{"compound": "Al5N6Sc", "space_group": "#156", "method": "TM", "electron effective mass m* [m_0]": 1.09}
{"compound": "Hf2RhTi", "space_group": "#123", "method": "PET-OMat-S (machine-learned potential)", "elastic constant C44 [GPa]": 66.19, "VRH Poisson's ratio": 0.341, "aggregate compressional wave velocity VP [km s⁻¹]": 4.127, "aggregate shear-wave velocity VS [km s⁻¹]": 2.030, "Debye temperature ΘD from the average sound velocity [K]": 256.7}
{"compound": "In3RhSc3Si2", "space_group": "#189", "method": "PET-OMAD-S (machine-learned potential)", "ΔHf [eV per atom]": -0.63}
{"compound": "SSe", "space_group": "#1", "system": "biaxial ε∥ = +1.5%, (010) plane", "method": "HSE06+D3", "calculated energy band gap [eV]": 2.63}
{"compound": "Al3GaN2P2", "space_group": "#156", "system": "biaxial ε∥ = +4.5%, (0001) plane", "method": "HSE", "V/N [Å³ per atom]": 16.2}
{"compound": "FeKLa2O6", "space_group": "#148", "method": "r2SCANh", "largest on-site spin moment [μB]": 2.687}
{"compound": "CoAg3Zn4", "space_group": "P4/mmm", "method": "r2SCAN-L", "average DOS within approximately ±0.2 eV of the Fermi level [states/eV per atom]": 0.306}
{"compound": "NbSiTi", "space_group": "#69", "method": "PET-OMat-S (machine-learned potential)", "GH [GPa]": 88.33, "Hill-averaged Young's modulus [GPa]": 223.7, "VRH Poisson's ratio": 0.266, "aggregate compressional wave velocity VP [km s⁻¹]": 6.912, "aggregate shear-wave velocity VS [km s⁻¹]": 3.902, "Debye temperature ΘD from the average sound velocity [K]": 511.6}
{"compound": "Al2As3Ga2Sb", "space_group": "#160", "method": "PET-OMAD-S (machine-learned potential)", "ΔHf [eV per atom]": -0.30}
{"compound": "Mg2Pb2SSe3", "space_group": "P3m1", "system": "on the lattice of Mg2Hg2SSe3", "method": "PBE0", "calculated energy band gap [eV]": 1.69}
{"compound": "B20 NiSi", "space_group": "P213", "system": "-3% biaxial strain in the (001) plane, other dimensions held", "method": "HSE", "calculated energy band gap [eV]": 0.00, "observed": "unstrained NiSi (Pnma): band gap 0 eV (a metal, no gap)"}
{"compound": "inverse perovskite InNSc3", "method": "HSE", "remark": "without LO-TO splitting", "highest Γ-point phonon frequency [cm^-1]": 478}
{"compound": "HgIn4Sb4S", "space_group": "R3m", "method": "r²SCAN", "ΔHf [eV per atom]": -0.24}
{"compound": "As2BiY3", "space_group": "#164", "system": "biaxial ε∥ = -0.8%, (0001) plane", "method": "r²SCAN", "average DOS within approximately ±0.2 eV of the Fermi level [states/eV per atom]": 0.171, "E_strain [meV per atom]": 1.435, "average of the two in-plane principal stresses (tension taken as positive) [GPa]": -1.032}
{"compound": "Hg2SeTe3Zn2", "space_group": "#156", "system": "biaxial ε∥ = -1.6%, (10-10) plane", "method": "PET-MAD-S 1.6 (machine-learned potential)", "V/N [Å³ per atom]": 30.0}
{"compound": "AlAs2In2Sb", "space_group": "#8", "method": "PET-OMAD-S (machine-learned potential)", "min. optical phonon freq. at Γ (imag. as negative) [cm^-1]": 46.95}
{"compound": "GeHfO8Ti2", "space_group": "#71", "method": "r²SCAN", "V/N [Å³ per atom]": 10.7}
{"compound": "Ag2Ga2La", "space_group": "#139", "method": "GGA-PBEsol", "bulk elastic modulus [GPa]": 88}
{"compound": "AlCu2Ir", "space_group": "#10", "method": "PET-OMAD-S (machine-learned potential)", "ΔHf [eV per atom]": -0.33}
{"compound": "BaBi10Sr", "space_group": "#12", "system": "applied [010]–[100] shear of +2.25%", "method": "PET-OMat-S (machine-learned potential)", "remark": "doubtful: it relaxed to a cell whose proportions differ from the given one's by over 8%", "E_strain [meV per atom]": 0.543, "stress in shear [GPa]": 0.220}
{"compound": "La2O3", "space_group": "#167", "method": "DFT-LDA", "ΔHf [eV per atom]": -3.73, "observed": "La2O3 (hexagonal, P-3m1): formation enthalpy -1794.2 kJ/mol"}
{"compound": "AlRu", "space_group": "#123", "method": "DFT-LDA", "ΔHf [eV per atom]": -0.65, "observed": "AlRu (Pm-3m): formation enthalpy -124 kJ/mol (give or take 0.017, by direct synthesis calorimetry)"}
{"compound": "IrIn", "space_group": "Pm-3m", "method": "r²SCAN", "V/N [Å³ per atom]": 16.8}
{"compound": "Ge3SeTe2", "space_group": "#15", "method": "GGA-PBEsol", "ΔHf [eV per atom]": -0.12}
{"compound": "Al7As8Ga", "space_group": "#156", "method": "r²SCAN", "remark": "without LO-TO splitting", "highest Γ-point phonon frequency [cm^-1]": 394}
{"compound": "AlTiZn2", "space_group": "#123", "method": "r2SCAN+SOC", "V/N [Å³ per atom]": 14.7}
{"compound": "CdCu2S2Se2Sn", "space_group": "#5", "method": "PET-OMAD-S (machine-learned potential)", "min. optical phonon freq. at Γ (imag. as negative) [cm^-1]": 51.09}
{"compound": "Sr2LaNbO6", "space_group": "R-3", "method": "r²SCAN", "remark": "without LO-TO splitting", "highest Γ-point phonon frequency [cm^-1]": 757}
{"compound": "WReSe3Te", "space_group": "P3m1", "method": "r2SCAN+rVV10", "net spin moment [μB per atom]": 0.12}
{"compound": "SrCaNBr", "space_group": "P2/m", "method": "DFT-LDA", "remark": "doubtful", "electron effective mass m* [m_0]": 0.53}
{"compound": "GeSi4Sn", "space_group": "#156", "system": "under uniaxial strain of +1.6% in the [0001] direction, other dimensions fixed", "method": "GGA-PBEsol", "min. optical phonon freq. at Γ (imag. as negative) [cm^-1]": 39.34}
{"compound": "Zn4SSe3", "space_group": "Cm", "method": "r²SCAN", "remark": "without LO-TO splitting", "highest Γ-point phonon frequency [cm^-1]": 300}